Compound  Space group  System  Method  Remark  Work function [eV]  measured
tantalum disulfide  -  sheet  DFT (PBEsol)  -  5.95  -
B19 TiAu(110)  -  4.9 Å film  RPBE  -  4.37  -
Hf2VCN2  Imm2  (010) surface, 8.9 Å film  DFT (PBEsol)  not the ground state; doubtful  3.01  -
YCI  -  sheet  DFT (PBE)  -  4.42  -
Ge$_{2}$WCrTe$_{6}$  No. 146  sheet, 2 layers  PBE+D3(BJ)  -  4.70  -
TaMo$_{2}$S$_{5}$Se  No. 8  sheet, 1 layer  optB88-vdW  doubtful  6.07  -
NaCl-type scandium phosphide(001)  -  10.6 Å film  DFT (PBEsol)  -  4.42  -
Ni3Fe  I4/mmm  (100) surface, 3.5 Å film  DFT (PBE)  -  4.72  -
rock-salt TiN  Fm-3m  (001) surface, 10.6 Å film  rev-vdW-DF2  -  3.17  TiN (Fm-3m): work function = 3.75 eV
MnFeNi(11-20)  No. 156  6.1 Å film  DFT (PBEsol)  doubtful  4.54  -
MoN  P63/mmc  (10-10) surface, 9.8 Å film  DFT (PBEsol)  -  4.84  MoN (phase not stated): work function = 5.33 eV (capacitor top electrode material)
In$_{2}$GaSeS$_{3}$  No. 156  sheet, 2 layers  r²SCAN+D3(BJ)  doubtful  3.80  -
HfNBr  -  neutral Br vacancy in a sheet, 24-atom cell  DFT (PBEsol)  doubtful  4.06  -
titanium monoselenide(001)  No. 62  12.5 Å film  r2SCAN meta-GGA  -  3.96  -
NaZnSb  -  (100) film, about 11 Å thick  WC  -  3.54  -
palladium diselenide(111)  No. 205  7.2 Å film  DFT (PBE)  -  5.42  PdSe2 (puckered pentagonal layered, Pbca): work function = 4.88 eV (film, 20 layers, Kelvin probe force microscopy)
TiWRh$_{2}$(110)  No. 123  7.9 Å film  r2SCAN meta-GGA  -  4.25  -
L11 CoPt(11-20)  -  9.3 Å film  DFT (PBEsol)  -  4.82  -
TiSi$_{3}$C$_{4}$(11-20)  No. 156  4.7 Å film  DFT (PBEsol)  -  4.79  -
AlCu  -  (110) film, about 8 Å thick, with Ir for the outermost Al  DFT (PBE)  -  4.93  -
full-Heusler VCo$_{2}$Sn(110)  -  6.3 Å film  DFT (PBEsol)  -  4.55  -
LaCu$_{2}$Sn$_{2}$(100)  No. 129  8.9 Å film  PBE+D3(BJ)  -  3.99  -
NbBiCl  No. 156  sheet, 3 layers  PBE+D3(BJ)  -  3.75  -
melonite (nickel ditelluride)  -  (10-10) face, 6.7 Å film  DFT (PBE)  -  4.94  NiTe2 (P-3m1): work function = 4.5 eV (single crystal, (0001) face, 300 K, low-energy cutoff in two-photon photoemission)
AuCu$_{2}$(11-20)  No. 164  5.6 Å film  DFT (PBE)  -  4.65  -
SnSi3CGe3  Cm  (010) surface, 9.6 Å film  DFT (PBE)  -  4.75  -
Co2NiSi6  I4/mmm  (100) surface, 5.6 Å film  r2SCAN meta-GGA  doubtful: the cells may differ in a second way, such as a distortion that only some of them made, so their differences needn't come from the stated change  4.88  -
tantalum nitride(11-20)  No. 187  7.3 Å film  DFT-LDA  -  4.64  TaN (phase not stated): work function = 4.3 eV (film, approximate, gate metal)
ZrSi2  Fddd  (110) surface, 4.4 Å film  DFT (PBEsol)  -  3.33  ZrSi2 (Cmcm): work function = 3.95 eV
Ni3In2Bi2  C2/m  (110) surface, 7.9 Å film  DFT (PBE)  -  4.12  -
B20-type manganese monogermanide(001)  -  7.0 Å film  DFT (PBEsol)  -  4.44  -
ordered Hf$_{0.25}$Zr$_{0.75}$(0001)  No. 194  10.2 Å film  DFT (PBE)  -  4.48  -